Computed values

## Na3AlAs2 [#72]
r2SCAN meta-GGA results
theoretical density: 2.82 g/cm^3
decomposition energy ΔEd (compound minus competing phases): -42 meV atom⁻¹
cohesion energy: 2.76 eV atom⁻¹
measured: density 2.8 g/cm³ (orthorhombic, calculated from lattice parameters, X-ray)

## MnNiSb [F-43m]
r2SCAN meta-GGA results
largest atomic magnetic moment: 3.98 μB
magnetization: 0.85 T
absolute value of the spin polarization at EF: 41 %
energy of the lowest non-ferromagnetic order relative to the ferromagnetic state: 19 meV per magnetic atom
measured: ordered moment 3.85 μB (for Mn, XMCD sum rules), saturation magnetisation 0.84 T (cubic, 298 K)

## Lu3YTe6 [#12]
HSE06 hybrid DFT results
computed bandgap energy: 1.22 eV

## Ba2Cd3Al [#28]
r2SCAN+rVV10 results
E_f: -0.33 eV atom⁻¹

## UAlSi [#109]
r2SCAN meta-GGA results
largest atomic magnetic moment: 2.46 μB
magnetization: 0.00 T
absolute value of the spin polarization at EF: 0.0 %
energy of the lowest non-ferromagnetic order relative to the ferromagnetic state: -13 meV per magnetic atom

## Cs3FeCl2F4 [#123]
r2SCAN+U+rVV10 results
net magnetic moment μ: 0.00 μB/atom

## LiEuSb [#194]
r2SCAN meta-GGA results
theoretical density: 5.88 g/cm^3
decomposition energy ΔEd (compound minus competing phases): 12 meV atom⁻¹
cohesion energy: 3.20 eV atom⁻¹
total density of states (TDOS) at EF: 0.14 per eV per atom

## HfZrO2S2 [#4]
r2SCAN+rVV10 results
E_f: -2.85 eV atom⁻¹

## LiYOTe [#129]
r2SCANh results
net magnetic moment μ: 0.00 μB/atom

## YCrS3 [#62]
r2SCAN meta-GGA results
current spin polarization P (maximized over direction): 0.0 %
largest altermagnetic splitting between spin-up and spin-down bands: 0.00 eV
mean altermagnetic band splitting: 0.000 eV
energy of the lowest non-altermagnetic order relative to the lowest altermagnetic order: -1.6 meV per magnetic atom

## Al2TeO6 [#162]
r2SCAN meta-GGA results
K0: 249 GPa

## Sr3Fe3W2O12 [C2]
r2SCAN+U results
computed bandgap energy: 1.90 eV